Calculated properties

TiTaW2Co12 (Amm2, orthorhombic), +0.75% biaxial strain in the (001) plane; DFT (PBEsol); average volume per atom 11 A^3/atom
ScAlN2 (P4/mmm, tetragonal); rVV10; average volume per atom 10 A^3/atom
Cr (Im-3m, cubic); DFT (LDA) (remark: doubtful); average volume per atom 11 A^3/atom [lab value: volume 11.99 Å³/atom (diffraction)]
In4SbAs3 (P-43m, cubic); GFN1-xTB (tight binding); average volume per atom 30 A^3/atom
Ni4GeSi3 (Pm, monoclinic); DFT (PBE); average volume per atom 13 A^3/atom
ZnMn2O4 (Imma, orthorhombic); DFT (PBE); average volume per atom 11 A^3/atom [lab value: ZnMn2O4 (I41/amd): volume 10.80 Å³/atom (diffraction)]
YPb3 (Pm-3m), at 10 GPa; DFT (PBEsol); average volume per atom 24 A^3/atom [lab value: YPb3 (Pm-3m) at ambient pressure: volume 28.05 Å³/atom (diffraction)]
Li2AgCl3 (Immm, orthorhombic); MACE-MPA-0+D3(BJ) (machine-learned potential); average volume per atom 18 A^3/atom
SrCaRu2O6 (I-42m, tetragonal); optB88-vdW; average volume per atom 12 A^3/atom
HfTlAlBi2 (P-4m2, tetragonal), -1.6% biaxial strain in the (100) plane; PET-OMAD-S (machine-learned potential); average volume per atom 30 A^3/atom
BaSrHfZrO6 (Pmmm, orthorhombic); MACE-MPA-0 (machine-learned potential); average volume per atom 15 A^3/atom
CSi7 (P3m1, trigonal); PET-MAD-S 1.6 (machine-learned potential); average volume per atom 18 A^3/atom
K2GeBr6 (P21/c, monoclinic); PET-OMat-S (machine-learned potential); average volume per atom 34 A^3/atom
AlB2-type TiB2 (P6/mmm, hexagonal), at 4 GPa; DFT (PBEsol); average volume per atom 8 A^3/atom [lab value: TiB2 (P6/mmm) at ambient pressure: volume 8.59 Å³/atom (diffraction)]
SiGe (Cc); GFN1-xTB (tight binding); average volume per atom 23 A^3/atom
InGaAl2SbAs3 (Pm, monoclinic), at 1 GPa; DFT (LDA); average volume per atom 25 A^3/atom
AlB5N5P (P3m1); r²SCAN+D3(BJ); average volume per atom 10 A^3/atom
Nb3WO8 (Cmmm, orthorhombic), at 12 GPa; DFT (PBEsol); average volume per atom 11 A^3/atom
MoRu2Al (Fm-3m, cubic); r²SCAN+rVV10; average volume per atom 14 A^3/atom
TiVO4 (I-4m2, tetragonal); DFT (PBE); average volume per atom 11 A^3/atom
PbSiC2 (P-4m2, tetragonal); DFT (PBE); average volume per atom 14 A^3/atom
Ti3Ta5C4 (P3m1, trigonal); DFT (PBE); average volume per atom 14 A^3/atom
rock-salt LaAs; rSCAN; average volume per atom 30 A^3/atom [lab value: volume 28.72 Å³/atom (diffraction)]
MgZn2O3 (P3m1), at 16 GPa; DFT (PBEsol); average volume per atom 11 A^3/atom
SrPbCuO3 (Imm2, orthorhombic); MACE-MPA-0 (machine-learned potential); average volume per atom 15 A^3/atom
Ca5ZnO6 (P-6m2, hexagonal), +1.5% biaxial strain in the (0001) plane; rigid-ion Morse (force field); average volume per atom 16 A^3/atom
LiNaO (P4/nmm, tetragonal), -1.6% biaxial strain in the (001) plane; PBE+D3(BJ); average volume per atom 10 A^3/atom
Zr5CuSn3 (P63/mcm); PET-OMat-S (machine-learned potential); average volume per atom 21 A^3/atom
BaAl2TiO6 (R32, rhombohedral), at 4.5 GPa; rigid-ion Morse (force field); average volume per atom 11 A^3/atom
trigonal K3NaCr2O8, -2% uniaxial strain along [0001]; SevenNet-l3i5 (machine-learned potential); average volume per atom 17 A^3/atom [lab value: unstrained K3NaCr2O8 (P-3m1): volume 15.97 Å³/atom (diffraction)]
HfZrO4 (Cmmm, orthorhombic), -1.5% biaxial strain in the (001) plane; PET-OMat-S (machine-learned potential); average volume per atom 13 A^3/atom
MnSnO3 (R3c), at 2.5 GPa; DFT (PBEsol); average volume per atom 12 A^3/atom [lab value: MnSnO3 (R-3) at ambient pressure: volume 12.02 Å³/atom (diffraction)]